DFT results

Compound  Symmetry  Case  Method  Remark  Result  measured
w-boron arsenide  -  Se<sub>As</sub> defect, 1-in-18 doping, with -2% equibiaxial strain parallel to (0001)  PBE  -  lattice constant a 3.321 Å; lattice constant c 5.613 Å; mean distance from the doped site to its 4 nearest neighbours 2.106 Å; change in volume per atom -0.184 %  -
BeInN  #64  -  PBEsol  -  lattice constant a 10.69 Å; lattice constant b 5.871 Å; lattice constant c 5.028 Å; density 5.801 g/cm³; mean distance to the nearest neighbour 1.879 Å; shortest distance between two atoms 1.623 Å  -
NiPtSi<sub>2</sub>(100) slab  #31  3.5 Å slab  LDA  -  density of states within about 0.2 eV of the Fermi level 0.734 states/eV per atom  -
Sn<sub>2</sub>Si<sub>3</sub>C<sub>4</sub>Ge(11-20) slab  #156  5.2 Å slab  revPBE  doubtful: it includes the strain energy of another functional's geometry  surface energy 1.06 J/m²  -
aluminum oxychloride  #59  -  PET-OMAD-S+D3(BJ) (machine-learned potential)  -  volume 14.4 Å³ per atom  volume 16.71 Å³/atom (diffraction)
Ga<sub>2</sub>InB<sub>2</sub>P<sub>5</sub>(100) slab  #119  3.6 Å slab  LAK  doubtful: it includes the strain energy of another functional's geometry  surface energy 0.54 J/m²  -
PtAu  -  (110) film, about 12 Å thick ({100} on the underlying cubic axes)  PBE  -  lattice constant a 4.027 Å; lattice constant b 4.157 Å; mean distance to the nearest neighbour 2.821 Å; height between the outermost atoms 10.24 Å  -
SnMg<sub>3</sub>  -  film, in (0001) orientation,, thickness ≈ 10 Å, Ag substituted for the outermost Mg  PBEsol  -  work function 4.47 eV  -
GaBa<sub>3</sub>N<sub>3</sub>(0001) slab  #176  11.4 Å slab  PBE0@PBE  -  calculated smallest direct gap 2.319 eV  -
AlMnY(100) slab  #129  4.2 Å slab  LDA  doubtful: it includes the strain energy of another functional's geometry  surface energy 1.57 J/m²  -
Ti7C3N4  R3m  -  MACE-MPA-0 (machine-learned potential)  -  formation energy -1.42 eV per atom  -
AuInSe2  R3m  -  PBEsol  -  lattice constant a 4.310 Å; lattice constant c 20.44 Å; density 7.115 g/cm³; mean distance to the nearest neighbour 2.570 Å; shortest distance between two atoms 2.501 Å  -
C54-titanium disilicide  -  -  RPBE  -  density of states within about 0.2 eV of the Fermi level 0.373 states/eV per atom  -
Si2AsP  Cm  sheet, 1 layer  HSE06@PBE  -  calculated band gap 2.44 eV  -
TaScC<sub>2</sub>  #166  -  PBE  -  density of states within about 0.4 eV of the Fermi level 0.158 states/eV per atom  -
Pb2SSe  P4/nmm  (100) surface, 8.6 Å film  PBEsol  -  mean distance to the nearest neighbour 2.781 Å; distance between the film's outermost nuclei 6.437 Å; shortest distance between two atoms 2.726 Å  -
La4HfZr3O14  R-3m  F substituting for O (next to 2 Zr), 1 in 28  r²SCAN  -  net spin moment of the cell 1 μB; largest spin moment on one atom 0.086 μB  -
InScN<sub>2</sub>  #166  v<sub>Sc</sub>[0] defect, 28-atom supercell, referenced to the pure elements  r²SCAN  doubtful: it includes the strain energy of another functional's geometry  formation energy 9.56 eV  -
arsenolamprite (arsenic)  -  -  PBE  -  density of states within about 0.2 eV of the Fermi level 0.078 states/eV per atom  -
Ga<sub>2</sub>PSb  #160  Cd<sub>Ga</sub> defect (next to 1 P and 3 Sb), 12.5% Cd doping  LAK  -  density of states within about 0.4 eV of the Fermi level 0.139 states/eV per atom  -
AlMoTi<sub>2</sub>(110) slab  #225  4.4 Å slab  PBEsol  -  surface energy 2.29 J/m²  -
Ni<sub>5</sub>Te<sub>8</sub>  #164  -  PET-OMat-S (machine-learned potential)  -  shear modulus (Hill average) 28.68 GPa; Young's modulus (Hill average) 74.23 GPa; elastic constant C11 116.2 GPa; elastic constant C12 45.55 GPa; elastic constant C13 40.72 GPa; elastic constant C33 71.45 GPa  -
NiCoSi<sub>4</sub>  #123  Fe<sub>Co</sub> defect, 1 out of 4  AM05  -  density of states within about 0.4 eV of the Fermi level 0.242 states/eV per atom  -
Ti2HfCN2  I4/mmm  B substituting for C, 1 in 5  r²SCAN  -  substitution energy 1.31 eV  -